First-principles data

According to HISS, a free-standing 2D crystal of monoclinic Bi2NiF8 in C2/m, monoclinic (1 layer) (remark: not the ground state) has a largest spin moment on one atom of 1.811 μB.
At the rev-vdW-DF2 level, the (100) surface plane of orthorhombic ordered Ga0.5Al0.5Sb in Pmn2_1, orthorhombic (17.3 Å film) shows an electron affinity of 4.09 eV.
At the optB88-vdW level, the (101) surface plane of tetragonal Mo4BSi in P4/mcc, tetragonal (9.2 Å film) (remark: doubtful: it includes the strain energy of another functional's geometry) shows a surface energy of 2.62 J/m2.
According to DFT (PBEsol), a neutral manganese-on-iron antisite defect in tetragonal FeMn2Si in I4/mmm, tetragonal (32-atom cell) (remark: doubtful) has a density of states within about 0.4 eV of the Fermi level of 0.937 states/eV per atom, a spin polarisation near the Fermi level of 70.60 %, a net spin moment of the cell of 15.13 μB and a largest spin moment on one atom of 2.280 μB.
According to vdW-DF-cx, the (100) surface plane of monoclinic Ga2La5 in C2/c, monoclinic (8.0 Å film) has a work function of 1.63 eV.
According to DFT (r2SCAN), a neutral P vacancy (site 1 of 3) in Ga8P5Sb3 in R3 (32-atom cell, from the pure elements) has a formation energy of 1.64 eV.
According to DFT (PBEsol), HgGeS in P3m1 has an elastic constant C11 of 56.35 GPa, an elastic constant C12 of 16.25 GPa, an elastic constant C13 of 10.91 GPa, an elastic constant C33 of 18.82 GPa and an elastic constant C44 of -1.87 GPa.
At the HISS level, manganese substituting for cobalt in monoclinic Ni2CoFeB2 in Cm, monoclinic (1 in 6) shows a density of states within about 0.4 eV of the Fermi level of 0.162 states/eV per atom, a spin polarisation near the Fermi level of 45.33 %, a net spin moment of the cell of 34.37 μB and a largest spin moment on one atom of 3.834 μB.
According to DFT (r2SCAN), the (010) surface of YIrGe in Pnma (4.3 Å film) has a surface energy of 1.50 J/m2.
According to hybrid DFT (HSE06), antimony substituting for lead in monoclinic SnPbSr2O6 in P2_1/c, monoclinic (1 in 4) has a calculated widest gap near the Fermi level of 2.073 eV and a calculated gap between filled and empty levels of 0.000 eV.
According to rVV10, chromium substituting for vanadium in trigonal Pt2VS6 in P-3m1, trigonal (1 in 4) has a density of states within about 0.4 eV of the Fermi level of 0.344 states/eV per atom, a spin polarisation near the Fermi level of 66.67 %, a net spin moment of the cell of 5.569 μB and a largest spin moment on one atom of 2.638 μB.
At the DFT (r2SCAN) level, the (101) surface plane of tetragonal Hf3Ge2 in P4/mbm, tetragonal (6.5 Å film) shows a calculated band gap of 0.00 eV. Experiment gives bulk Hf3Ge2 (P4/mbm) a band gap of 0 eV (metallic, no gap).
According to hybrid DFT (HSE06), monoclinic Cd2AgCu3Si2S4Te4 in C2, monoclinic has an energy of mixing from Cu2CdSiS2Te2 and Ag2CdSiS2Te2 in the Fmm2 structure of 4.215 meV/atom.
According to hybrid DFT (HSE06), the (100) surface plane of monoclinic Co3Ru2 in C2/m, monoclinic (7.2 Å film) has a calculated band gap of 0.00 eV.
According to DFT (PBEsol), monoclinic Mn2VSe3 in Pm, monoclinic has a largest spin moment on one atom of 3.807 μB.
According to hybrid DFT (HSE06), a neutral sulfur monovacancy in monoclinic In2STe2 in Cm, monoclinic (35-atom cell) has a calculated widest gap near the Fermi level of 2.018 eV and a calculated gap between filled and empty levels of 2.018 eV.
According to hybrid DFT (HSE06), a neutral silicon monovacancy (next to 3 Rh, 1 Si and 5 Y) in triclinic RhY3Si3 in P-1, triclinic (28-atom cell, from the pure elements) (remark: doubtful: it includes the strain energy of another functional's geometry) has a formation energy of 2.66 eV.
According to DFT (PBEsol), gallium substituting for zinc in monoclinic InZnGeAs3 in Cm, monoclinic (1 in 6) has a density of states within about 0.4 eV of the Fermi level of 0.087 states/eV per atom.
At the HSE12s level, the (010) surface plane of monoclinic Ni2CoNaO6 in C2/m, monoclinic (12.5 Å film) shows an electron affinity of 5.02 eV.
According to DFT (LDA), a neutral arsenic-on-sulfur antisite defect (site 2 of 2) in monoclinic Sc4SiAsS2 in P2/m, monoclinic (32-atom cell) has a density of states within about 0.4 eV of the Fermi level of 0.268 states/eV per atom.
At the hybrid DFT (HSE06) level, the (100) surface plane of monoclinic Pb3SSe2 in P2_1/m, monoclinic (14.8 Å film) shows a surface energy of 0.33 J/m2.
According to hybrid DFT (HSE06), the (11-20) surface plane of trigonal LuLiTe2 in P-3m1, trigonal (4.2 Å film) has a surface energy of 0.35 J/m2.
At the HISS level, the (10-10) surface of CoPdSb2 in P-3m1 (6.8 Å film) shows a density of states within about 0.2 eV of the Fermi level of 0.401 states/eV per atom.
According to DFT (PBEsol), tetragonal Ni2Ru5FeCo8 in I-42m, tetragonal has a calculated band gap of 0.00 eV.
According to MS-B86bl, yttrium substituting for lanthanum (site 1 of 3) in orthorhombic GaRu2La5 in Fmmm, orthorhombic (1 in 20) (remark: doubtful: it includes the strain energy of another functional's geometry) has a substitution energy of -0.05 eV.
According to TASK, Rb4CuSi2O7 in P-1 has a largest spin moment on one atom of 0.580 μB.
At the DFT (PBEsol) level, aluminum substituting for cadmium (site 1 of 5) in triclinic ZnCd5Se6 in P1, triclinic (1 in 10) shows a substitution energy of 0.40 eV.
According to DFT (PBEsol), a neutral cesium monovacancy in cubic RhKCs2Cl6 in Fm-3m, cubic (40-atom cell) has a net spin moment of the cell of 1 μB and a largest spin moment on one atom of 0.156 μB.
At the DFT (LDA) level, hexagonal Al5Ga in P-6m2, hexagonal shows a density of states within about 0.4 eV of the Fermi level of 0.384 states/eV per atom.
According to DFT (PBEsol), a neutral phosphorus-on-bismuth antisite defect in tetragonal Ga2PBi in I-42d, tetragonal (32-atom cell, from the pure elements) has a formation energy of -0.46 eV.
At the HISS level, monoclinic Sn3Ag8 in C2/m, monoclinic shows a density of states within about 0.4 eV of the Fermi level of 0.252 states/eV per atom.
At the hybrid DFT (HSE06) level, tetragonal InSrBa2 in P4/mmm, tetragonal shows a bulk modulus of 14 GPa.